First-principles data

With GGA-PBEsol, we obtain for Sc<sub>5</sub>InN<sub>6</sub> (C2/m) a min. Sc–1NN distance of 2.186 angstrom and a distance from Sc to its farthest first-shell neighbor of 2.270 angstrom. Calculations on Mn<sub>2</sub>CoNi (Pmmm) (P = 12 GPa) with GGA-PBE yield a calculated E<sub>g</sub> of 0.00 eV. With PBE0@PBE, we obtain for NaMgAs (P4/nmm) a calculated direct gap E<sub>g</sub>,dir of 2.288 eV. Calculations on Pt3Pb2TeS (R3m) with PET-OMAD-S (machine-learned potential) (remark: doubtful: it relaxed to a cell whose proportions differ from the given one's by over 8%) yield a ΔE<sub>f</sub> of -0.24 eV per atom. With SevenNet-l3i5 (machine-learned potential), we obtain for Cu2AlGaO4 (P-3m1) a lowest optical phonon frequency at Γ (imaginary shown as negative) of 61.00 1/cm. With GGA-PBEsol, we obtain for K<sub>4</sub>AgAuBi<sub>2</sub> (C2/m) a m<sub>h</sub>* (harmonic average over directions) of 1.161 m_e. Calculations on HfMo2ReS8 (P3m1) (-4.5% uniaxial strain along [0001]) with MS2 yield a calculated E<sub>g</sub> of 0.00 eV. With GGA-PBE, we obtain for ordered Sn<sub>0.5</sub>Ge<sub>0.25</sub>Si<sub>0.25</sub>O<sub>2</sub> (Cmm2) a V/N of 10.7 Å³/atom. Calculations on fluorite-type scandium dihydride with DFT-LDA yield a D(E) averaged from about 0.2 eV below to about 0.2 eV above E<sub>F</sub> of 0.231 states/eV per atom and a mean carrier speed at the Fermi energy of 5.674 10⁵ m/s. Calculations on rock-salt gadolinium nitride (+1% biaxial strain parallel to (110)) with PET-OMat-S (machine-learned potential) yield an E<sub>strained</sub> − E<sub>unstrained</sub> of 2.874 meV per atom and an average in-plane stress (tensile positive) of 2.960 GPa. With PET-OMAD-S (machine-learned potential), we obtain for ordered Sn<sub>0.1</sub>Ge<sub>0.1</sub>Si<sub>0.8</sub> (R3m) a G<sub>VRH</sub> of 41.21 GPa, a Young's modulus (Voigt–Reuss–Hill average) of 105.1 GPa, an elastic constant C<sub>11</sub> of 140.0 GPa, an elastic constant C<sub>12</sub> of 50.02 GPa, an elastic constant C<sub>13</sub> of 42.31 GPa and an elastic constant C<sub>33</sub> of 152.6 GPa. With PET-OMAD-S+D3(BJ) (machine-learned potential), we obtain for indium oxide (C2/m) (-1% biaxial strain parallel to (100)) a V/N of 12.9 Å³/atom. Experimentally, unstrained In2O3 (R-3c) has a volume of 12.61 Å³/atom (diffraction). Calculations on ordered W<sub>0.5</sub>Mo<sub>0.5</sub>O<sub>3</sub> (P6/mmm) with DFT-LDA (remark: doubtful: the gap is so narrow that the bands may be inverted) yield a m<sub>h</sub>* (harmonic average over directions) of 1.880 m_e. With GGA-PBE, we obtain for Ta<sub>4</sub>NiAl<sub>11</sub> (C222) a D(E) averaged from about 0.4 eV below to about 0.4 eV above E<sub>F</sub> of 0.369 states/eV per atom. Calculations on SrMgDySbO<sub>6</sub> (F-43m) with SevenNet-0 (machine-learned potential) yield a ΔE<sub>f</sub> of -2.31 eV per atom. With GFN1-xTB (tight binding), we obtain for beta-Si3N4 (P63/m) (+3% uniaxial strain along [0001]) a V/N of 11.5 Å³/atom. In the lab, unstrained Si3N4 (P63/m) shows a volume of 10.39 Å³/atom (200 K, diffraction). Calculations on W (Fm-3m) with GFN1-xTB (tight binding) (remark: doubtful: the cell is unstable against strain in DFT) yield a bulk modulus B of 287 GPa. In experiments on W (Im-3m), the bulk modulus is 323 GPa. With mBJ, we obtain for YScAl<sub>2</sub>O<sub>6</sub> (P-3m1) a m<sub>h</sub>* (harmonic average over directions) of 1.391 m_e. Calculations on cubic perovskite CsCaBr3 (Pm-3m) (at 3 GPa) with GGA-PBE yield a V/N of 34.2 Å³/atom. Calculations on rock-salt cadmium sulfide (Fm-3m) with GW (G0W0 from PBE) yield a calculated direct gap E<sub>g</sub>,dir of 2.725 eV. In experiments on CdS (wurtzite, P63mc), the band gap is 2.5 eV. With GGA-PBE, we obtain for ScGaN2 (C2/m) (on the lattice of ScAlN2) an avg. NN distance r<sub>NN</sub> of 2.115 angstrom and an average of the 6 shortest interatomic distances from the Ga site of 2.132 angstrom. Calculations on MnFePt<sub>6</sub> (P4/mmm) with GGA-PBE yield a V/N of 15.0 Å³/atom. With LAK, we obtain for Pd<sub>3</sub>Cu<sub>3</sub>Sn<sub>2</sub> (R-3m) a D(E) averaged from about 0.2 eV below to about 0.2 eV above E<sub>F</sub> of 0.283 states/eV per atom. Calculations on Ta2Cr3CN4 (Amm2) (on the lattice of Ta2Nb3CN4) with GGA-PBEsol yield a D(E) averaged from about 0.2 eV below to about 0.2 eV above E<sub>F</sub> of 0.484 states/eV per atom, a spin polarization near the Fermi level of 41.28 % and a highest spin moment of any atom of 1.266 μB.